Ti8C2N3 (#12), +1.5% biaxial strain in the (001) plane by PET-OMat-S (machine-learned potential) => average volume per atom 12.2 Å^3/atom
C2CuN2Se2 (#12), at 0.5 GPa by rVV10 => average volume per atom 17.8 Å^3/atom
CTe2 (#64) by rev-vdW-DF2 (remark: doubtful: two programs disagree under rev-vdW-DF2) => average volume per atom 32.3 Å^3/atom
Sr4Mg5La (#123) by HSE06 => average volume per atom 35.9 Å^3/atom
Sr4Ni5Pd3Sn2Ge6 (#42) by MACE-MPA-0 (machine-learned potential) => average volume per atom 19.5 Å^3/atom
YSc2Al2N5 (#160), -3% biaxial strain in the (0001) plane by r²SCAN => average volume per atom 10.3 Å^3/atom
C4H5N3O5 (#2), -2.4% biaxial strain in the (001) plane by HSE06+D3(BJ) => average volume per atom 9.8 Å^3/atom; vs lab value: unstrained C4H5N3O5 (P-1): volume = 9.84 Å³/atom (170 K, diffraction)
CaSc2FeO6 (#148) by r²SCAN => average volume per atom 11.8 Å^3/atom
NbCr3Al2C2 (P3m1) by PET-MAD-S 1.6 (machine-learned potential) => average volume per atom 11.9 Å^3/atom
YClAt2 (#160) by r2SCAN+rVV10 => average volume per atom 36.2 Å^3/atom
MnBeSe2 (#115), spins parallel by PBEsol => average volume per atom 20.5 Å^3/atom
MgHg3Se2Te2 (#35) by BEEF-vdW => average volume per atom 33.9 Å^3/atom
BaTaIrO6 (#149) by SCAN+rVV10 => average volume per atom 15.3 Å^3/atom
InGaWO6 (P-31c), -1% uniaxial strain along [0001] by HSE06 => average volume per atom 11.3 Å^3/atom
BaSrAg2Au2Sn2Se8 (P2), +1% biaxial strain in the (001) plane by HSE06 => average volume per atom 29.1 Å^3/atom
WSiO4 (I41md), I41md order by CHGNet 0.3.0 (machine-learned potential) => average volume per atom 10.2 Å^3/atom